evGW0@r2SCAN run on GaBP₂ (P-4m2, tetragonal) finished: calculated band-gap energy = 1.43 eV
LDA+U run on iron zinc lead oxide (FeZnPb₂O₆) (R3, rhombohedral), +3% uniaxial strain parallel to [0001] finished: calculated band-gap energy = 0.00 eV
TM run on BaNiGe3 (I4mm) finished: calculated band-gap energy = 0.00 eV
HSE06 run on V-Fe-Ga compound VFeGa (I4mm, tetragonal) finished: calculated band-gap energy = 0.00 eV
revPBE0 run on LuSb₂O₄Cl (P4/mmm, tetragonal) finished: calculated band-gap energy = 2.51 eV
HSE06+D3 run on CO2 (P42/mnm) finished: calculated band-gap energy = 8.33 eV
HSE06+D3(BJ) run on C₁₆H₁₁ClO (P1, triclinic) finished: calculated band-gap energy = 3.05 eV
HSEsol run on Lu2O2S (P-3m1) finished: calculated band-gap energy = 4.13 eV; vs experiment: band gap 4.48 eV (powder, diffuse reflectance)
OFR2 run on niobium disulfide (R-3m, rhombohedral), +1.5% uniaxial strain parallel to [1-100] finished: calculated band-gap energy = 0.00 eV; vs experiment: unstrained NbS2 (2H, P63/mmc): band gap 0 eV (a metal, no gap)
HSE06 run on Cu₂CdGeS₂Te₂ (Fmm2, orthorhombic), +0.75% uniaxial strain parallel to [001] finished: calculated band-gap energy = 0.84 eV
HSE06 run on nickel thallium telluride (NiTlTe) (C2/m, monoclinic), keeping the NiTlSe lattice (remark: doubtful: it relaxed to a cell whose proportions differ from the given one's by over 8%) finished: calculated band-gap energy = 0.00 eV
optB86b-vdW run on Li₂PbGeS₃Se (Cmc2₁, orthorhombic), ordered, space group Cm, 39% unlike pairs finished: calculated band-gap energy = 2.03 eV
GW (G0W0 from r2SCAN) run on phosphorus trifluoride (Ama2, orthorhombic), pressure: 2 GPa finished: calculated band-gap energy = 9.99 eV
PBEsol run on Ta₂TiSi₂C₅ (P3m1, trigonal), ordered, space group P3m1, 40% unlike pairs finished: calculated band-gap energy = 0.00 eV
PBEsol run on Mn-Rh-Ni-Zn compound MnRhNiZn (Pmmm, orthorhombic) finished: calculated band-gap energy = 0.00 eV
PBE0@PBE run on strontium calcium zirconium oxide (SrCaZr₂O₆) (I-42m, tetragonal) finished: calculated band-gap energy = 6.40 eV
HSE06 run on In₆AlAsP₂Sb₄ (Cm, monoclinic) finished: calculated band-gap energy = 0.49 eV
HSE06+D3(BJ) run on InB7P6As2 (P3m1), +1.6% biaxial strain in the (0001) plane, other dimensions held finished: calculated band-gap energy = 0.00 eV
PBEsol0 run on Ba₃SSe₂ (P-3m1, trigonal), +2% (11-20) biaxial strain, out-of-plane dimension fixed finished: calculated band-gap energy = 3.46 eV
BEEF-vdW run on zirconium vanadium telluride (ZrV₂Te₄) (C2/m, monoclinic) finished: calculated band-gap energy = 0.00 eV
HSE06 run on Zr-Co compound ZrCo₅ (P6/mmm, hexagonal) finished: calculated band-gap energy = 0.00 eV
ωB97X run on KAuPSe₃ (C2/m, monoclinic), +2.4% [100] uniaxial strain, lateral dimensions fixed finished: calculated band-gap energy = 6.53 eV; vs experiment: unstrained KAuPSe3 (C2/m): band gap 1.93 eV (powder, 295 K, diffuse reflectance absorption edge)
r2SCAN run on ZrMo2Se4Te2 (Cm), +1.5% biaxial strain in the (010) plane finished: calculated band-gap energy = 0.00 eV
PBEsol run on CuAg5 (Cmmm), -1.5% biaxial strain in the (001) plane finished: calculated band-gap energy = 0.00 eV
HSE06 run on lead mercury zinc telluride (Pb₂HgZn₂Te₅) (R3m, rhombohedral) finished: calculated band-gap energy = 0.80 eV
MVS run on keatite (silica), +1.5% uniaxial strain parallel to [001] finished: calculated band-gap energy = 6.82 eV; vs experiment: unstrained SiO2 (amorphous, fused silica): band gap 9.0 eV (298 K)
HSE06 run on Pb4Sn4SeTe7 (R3m), at 6 GPa finished: calculated band-gap energy = 0.26 eV
GW (G0W0 from r2SCAN) run on beryllium zinc mercury telluride (BeZnHg₃Te₅) (Pm, monoclinic), biaxially strained by -1% in the (001) plane finished: calculated band-gap energy = 0.74 eV
HSE06 run on In-Sn-Cu compound InSnCu₂ (P-3m1, trigonal), ordered, space group P-3m1, 75% unlike pairs finished: calculated band-gap energy = 0.00 eV
PBEsol run on Fe-Cu-Al compound FeCu₂Al₄ (R-3m, rhombohedral), ordered, space group R-3m, 50% unlike pairs finished: calculated band-gap energy = 0.00 eV
HSE06 run on Pb₆Hg₂TeSSe₆ (I4mm, tetragonal) finished: calculated band-gap energy = 0.00 eV
AM05 run on double perovskite Sr₂CoOsO₆ (I4/m, tetragonal) finished: calculated band-gap energy = 0.00 eV